Computed values

Crystal & Symmetry & System & experiment & Functional & Remark & Minimum direct gap from r²SCAN-based G₀W₀ [eV] & Direct QP gap minus fundamental QP gap (G_0W_0 from r2SCAN) [eV] \\
\hline
α-GaO$_{2}$H & - & start: r²SCAN & GaO2H (α, Pnma): optical gap 5.27 eV (direct allowed transition, sol-gel dip-coated film on quartz, UV-VIS absorption) & G0W0 from r²SCAN & - & 6.36 & 0.03 \\
radium titanium niobium oxide (Ra$_{2}$Ti$_{3}$Nb$_{4}$O$_{18}$) & P2$_{1}$/c, monoclinic & - & - & G0W0 from r²SCAN & - & 4.58 & 0.06 \\
CdAlSbTe & R3m & start: r²SCAN & - & G0W0 from r²SCAN & - & 2.26 & 0.00 \\
rocksalt CaO & - & start: r²SCAN & smallest direct gap 6.88 eV (NaCl structure, 2 K, at X) & G0W0 from r²SCAN & - & 6.90 & 0.45 \\
strontium scandium oxide (Sr$_{3}$Sc$_{2}$O$_{6}$) & I4/mmm, tetragonal & start: r²SCAN & - & G0W0 from r²SCAN & - & 4.67 & 0.00 \\
Nb$_{6}$SrAgKCl$_{18}$ & R3, rhombohedral & start: r²SCAN & - & G0W0 from r²SCAN & - & 1.99 & 0.00 \\
Rb3SmF6 & P21/c & - & - & G0W0 from r²SCAN & 4f levels left out & 10.58 & 0.04 \\
ordered Mg$_{0.25}$Zn$_{0.75}$O & Cm, monoclinic & start: r²SCAN & Mg0.25Zn0.75O (alloy, wurtzite, P63mc): band gap 3.8 eV (film, 300 K, optical absorption) & G0W0 from r²SCAN & - & 3.69 & 0.00 \\
ordered Mg$_{0.75}$Zn$_{0.25}$Se & P$\bar{4}$3m, cubic & start: r²SCAN & - & G0W0 from r²SCAN & - & 4.00 & 0.00 \\
barium indium tantalum oxide (Ba$_{2}$InTaO$_{6}$) & Fm$\bar{3}$m, cubic & start: r²SCAN & - & G0W0 from r²SCAN & - & 6.39 & 0.00 \\
chalcopyrite MgSiP$_{2}$ & - & start: r²SCAN & band gap 2.03 eV (chalcopyrite, 298 K, pseudodirect, E perpendicular to c, photoconductivity) & G0W0 from r²SCAN & - & 2.34 & 0.00 \\
Ca$_{3}$CoC$_{3}$N$_{3}$ & P6$_{3}$/m, hexagonal & start: r²SCAN & - & G0W0 from r²SCAN & - & 2.42 & 0.35 \\